DFT results

MACE-MPA-0 (machine-learned potential) run on orthorhombic ordered PbGe0.75Sn0.25 (Cmm2, #35) (remark: doubtful: it relaxed to a cell whose proportions differ from the given one's by over 8%) finished: atomic volume = 34.0 Å³ per atom
HSE run on trigonal FeV2 (P-3m1, #164) finished: calculated bandgap = 0.00 eV
PET-OMat-S (machine-learned potential) run on tetragonal Hg4BeSe5 (I-4, #82) (remark: without LO-TO splitting) finished: highest phonon wavenumber at q = 0 (without LO–TO splitting) = 421 cm^-1
r²SCAN run on tetragonal GeTe3 (P4/mmm, #123) finished: atomic volume = 29.9 Å³ per atom
r²SCAN run on FeNbF6 (Fm-3m) (remark: doubtful: the run may have ended in a false, metastable or unconverged electronic or spin state) finished: electronic density of states near the Fermi level (within about 0.2 eV) = 0.603 states/eV per atom, spin polarization around the Fermi energy = -100 %
HSE06@PBE run on orthorhombic Zn3SSeTe (Imm2, #44), +3% uniaxial strain along [010], other dimensions held finished: calculated bandgap = 1.78 eV
HSE run on orthorhombic Ca3SiO (Imma, #74) finished: calculated bandgap = 0.62 eV [experiment: band gap 0.87 eV (powder, diffuse reflectance)]
r²SCAN run on orthorhombic Sn2Li2La3 (Immm, #71), -2.4% biaxial strain in the (001) plane finished: electronic density of states near the Fermi level (within about 0.2 eV) = 0.923 states/eV per atom, E(ε) − E(0) = 8.685 meV/atom, mean in-plane normal stress in the tension-positive convention = -1.794 GPa
PET-OMat-S (machine-learned potential) run on Mo2WPt6Cu3 (Cmmm), +1% biaxial strain in the (001) plane finished: atomic volume = 14.7 Å³ per atom
r²SCAN run on tetragonal SnPb4S3Se2 (I4/mmm, #139), +1.2% biaxial strain in the (110) plane finished: atomic volume = 28.0 Å³ per atom
r²SCAN run on rhombohedral B2Al5P7 (R3m, #160), at 6 GPa finished: relative volume change = -5.320 %
optB88-vdW run on CdCl2-type CoCl2 (R-3m, #166) finished: shear modulus (VRH average) = 12.60 GPa, Young's modulus (Voigt–Reuss–Hill average) = 33.12 GPa, C11 = 67.65 GPa, C12 = 32.09 GPa, C13 = 13.18 GPa, C33 = 36.17 GPa
MS0 run on hexagonal SnY2C (P63/mmc, #194) finished: formation energy = -0.64 eV per atom
GGA-PBEsol run on tetragonal Rh5Co3 (P4/mmm, #123), on the lattice of Co3Pd5 finished: calculated bandgap = 0.00 eV
HSE run on 10H-ZnS (P63mc), +2.25% shear strain between [11-20] and [1-100] finished: calculated min. direct gap = 3.359 eV [experiment: unstrained ZnS (zincblende, F-43m): band gap 3.7 eV (300 K)]
LAK run on hexagonal Zr4HgC2Bi (P-6m2, #187) finished: electronic density of states near the Fermi level (within about 0.2 eV) = 0.492 states/eV per atom
optB88-vdW run on monoclinic AuRbCl4 (P21/c, #14) finished: formation energy = -1.17 eV per atom [experiment: AuRbCl4 (C2/c): formation enthalpy -614 kJ/mol (isoperibol solution calorimetry)]
r2SCAN+D3(BJ) run on trigonal In2Zn2S2Se3 (P-3m1, #164) finished: formation energy = -0.69 eV per atom
r2SCAN+rVV10 run on monoclinic ordered Sn0.5Ge0.5S0.5Se0.5 (P21/m, #11), +2% biaxial strain in the (001) plane finished: E(ε) − E(0) = 4.639 meV/atom, mean in-plane normal stress in the tension-positive convention = 1.549 GPa
GGA-PBEsol run on Ga6AlInAs7Sb (Cm), -1.5% uniaxial strain along [001], other dimensions held finished: me* = 0.03 m_e
r²SCAN run on antiperovskite InSc3N, at 6 GPa finished: lattice parameter along the a axis = 4.392 Å, ρ = 5.168 g/cm3, ⟨dNN⟩ = 2.378 Å, smallest first-neighbour distance of scandium = 2.196 Å, distance from Sc to its farthest first-shell neighbor = 2.196 Å, relative volume change = -4.704 % [experiment: InSc3N (Pm-3m) at ambient pressure: a = 4.448 Å (diffraction)]
optB88-vdW run on In4Hf3PbTe4 (Pm) finished: electronic density of states near the Fermi level (within about 0.4 eV) = 0.517 states/eV per atom
PBEsol0 run on tetragonal ordered PbZnSe0.5Te1.5 (P-4m2, #115) finished: calculated bandgap = 1.17 eV
HISS run on tetragonal Ga5ZnRu4 (P4/mmm, #123) finished: calculated bandgap = 0.00 eV
GLLB-SC run on AgGaS2 (P3m1) (remark: doubtful: the cells may differ in a second way, such as a distortion that only some of them made, so their differences needn't come from the stated change) finished: me* = 0.34 m_e
GGA-PBEsol run on trigonal Ga2Pt2ScIn (P-3m1, #164), at 5 GPa finished: atomic volume = 16.3 Å³ per atom
PET-OMat-S (machine-learned potential) run on hexagonal MnP2 (P6/mmm, #191) (remark: not the ground state) finished: maximum zone-centre phonon frequency ω_max of the modelled cell = 285.9 cm^-1
GGA-PBEsol run on orthorhombic ordered Sc0.5In0.25Ga0.25N (Ima2, #46), at 5 GPa finished: calculated bandgap = 1.99 eV
GGA-PBEsol run on NaAgSe (Cmme) finished: bulk modulus K = 24 GPa
PET-MAD-S 1.6 (machine-learned potential) run on Hf3MoC4 (I4/mmm) finished: C44 = 115.5 GPa, ν_VRH = 0.246, polycrystalline longitudinal sound velocity = 6.118 km/s, polycrystalline shear wave velocity = 3.550 km/s, Debye temperature ΘD from the average sound velocity = 515.6 K
r²SCAN run on rhombohedral MnZnNa2Cl6 (R3, #146), on the lattice of Na2CdMnCl6 finished: largest single-site spin moment (m_max) = 4.425 μB
PBEsol+DMFT run on tetragonal AlIrTiCa (P4/nmm, #129) finished: calculated bandgap = 0.00 eV